Computed values

Formula, Space group, System, Theory, Remark, Theoretical band gap [eV], observed
Ta₃VO₁₀, "Pm, monoclinic", at p = 10 GPa, HSE, -, 3.0, -
W₂SSeTe₂, "P3m1, trigonal", -, HSE06@PBE, -, 0.9, -
Bi2InGaO6, P-6m2, -, GW (G₀W₀@PBE), -, 2.0, -
vanadium nitride (VN), "P4/nmm, tetragonal", -, rSCAN, -, 0.0, "VN (NaCl type, Fm-3m): band gap = 0 eV (a metal, no gap)"
Ti₃Al₃C₅, "P6₃/mmc, hexagonal", +1% (0001) biaxial strain, r²SCAN, -, 0.0, -
ScInAl₂N₄, "P4/mmm, tetragonal", -, HSEsol, -, 1.5, -
Li2HfWS6, R3, -, HSE06@PBE, -, 1.4, -
Li₁₃Sn₅, "P3̄m1, trigonal", -, r²SCAN+SOC, -, 0.0, -
strontium titanate (SrTiO₃), "P4mm, tetragonal", -, WC, -, 1.9, "SrTiO3 (perovskite, Pm-3m): band gap = 3.25 eV (indirect)"
Ca2F3Cl, R3m, -, GGA-PBEsol, -, 6.0, -
anatase (titanium dioxide), -, -2% [110] uniaxial strain, GW (G₀W₀@PBEsol), -, 3.8, "unstrained TiO2 (anatase, I41/amd): band gap = 3.3 eV (powder, UV-vis diffuse reflectance)"
Al₂PSb, "R3m, rhombohedral", -, GGA-PBEsol, -, 0.2, -
TlSbO₃, "R3̄, rhombohedral", -, GGA-PBEsol, -, 1.0, -
Cd₂SSe, "P4̄m2, tetragonal", +1% [100] uniaxial strain, GGA-PBEsol, -, 0.7, -
AlTaO4, P-4m2, -, HSE, -, 4.5, -
Sc₂GaAl₃N₆, "Cm, monoclinic", -, GGA-PBE, -, 1.4, -
Sc₂TiBiO₆, "R3, rhombohedral", +0.8% (112̄0) biaxial strain, GGA-PBEsol, doubtful: the gap is so narrow that the bands may be crossed or inverted, 0.1, -
cubic hafnium oxide, "Fm3̄m, cubic", -, GW (G₀W₀@PBE), -, 5.5, "HfO2 (phase not stated): band gap = 5.6 eV (approximate, gate dielectric)"
BiScSeTe₂, -, "atomically thin sheet, +2.4% uniaxial strain along the shortest lattice vector", GGA-PBE, -, 0.7, -
tungsten disulfide (WS₂), -, "atomically thin sheet, in-plane ε_xx = ε_yy = -1%", HSE, -, 2.6, -
w-boron nitride, -, at p = 4 GPa, LDA, -, 4.9, "BN (hexagonal, P63/mmc) at ambient pressure: band gap = 5.8 eV (298 K)"
B1 lithium bromide, -, applied [001]–[110] shear of +3.6%, GW (G₀W₀@PBE), -, 7.0, "unstrained LiBr (NaCl structure, Fm-3m): band gap = 7.6 eV"
RbNbS₃, "Amm2, orthorhombic", -, PBE0, -, 1.4, -
Mg₂CdSn₅Se₈, "Pm, monoclinic", -, HSE06@PBE, -, 1.1, -